Simulation summary

crystal	space group	case	measured	functional	remark	result
Sn2Sb2O5	Cmce, orthorhombic	-	-	r2SCAN+rVV10	-	mass density 5.67 g cm⁻³; energy relative to competing phases 148 meV atom⁻¹; cohesive energy 4.40 eV per atom
BaCu3	R-3m, rhombohedral	no spin	-	DFT-r2SCAN	-	formation enthalpy 0.06 eV per atom
Tl2SnS2	Fddd, orthorhombic	-	-	DFT-PBEsol	-	formation enthalpy -0.35 eV per atom
MnCoNi3Be2Si	P4/nmm	-	-	DFT-r2SCAN	-	mass density 6.98 g cm⁻³; energy relative to competing phases 45 meV atom⁻¹; cohesive energy 4.71 eV per atom; N(EF) 0.41 per eV per atom
MnO (manganous oxide)	P42/mnm, tetragonal	-	MnO (Fm-3m): band gap 4.1 eV (powder, O K-edge x-ray emission and absorption)	DFT-HSE06	-	calculated electronic band gap 1.93 eV
Na15Nd12Bi7O36	P1, triclinic	-	-	DFT-HSE06	4f levels left out	calculated electronic band gap 2.70 eV
BaCo2O3	I41/amd, tetragonal	-	-	DFT-HSE06	-	calculated electronic band gap 2.89 eV
Co3Ni4	Immm, orthorhombic	-	-	DFT-r2SCAN	-	average volume per atom 10.6 Å3/atom
ZnTi2Te4	Cm, monoclinic	-	-	DFT-r2SCAN	-	average volume per atom 27.4 Å3/atom
NiPd5In2	P4/nmm	-	-	DFT-r2SCAN	-	formation enthalpy -0.41 eV per atom
VN2O7	Pbca, orthorhombic	no spin	-	r2SCAN+U+rVV10	-	formation enthalpy -0.95 eV per atom
PmScSiO5	C2/c, monoclinic	-	-	r2SCAN+rVV10	-	formation enthalpy -3.61 eV per atom
Hf2MnIn	P4/mmm, tetragonal	-	-	DFT-r2SCAN	-	average volume per atom 18.5 Å3/atom
AlNO4	C2, monoclinic	-	-	r2SCAN+rVV10	-	calculated electronic band gap 2.22 eV
Fe3Al	Pm-3n	-	-	revTPSS	-	average volume per atom 11.7 Å3/atom
NiPd2Zn	P4/mmm, tetragonal	-	-	r2SCAN+DMFT at 600 K with a fixed double counting	-	magnetic-ion PDOS normalized to the total DOS at the poorer DMFT gap edge (0 when the gap is absent or determined by a wide band) 0.00 %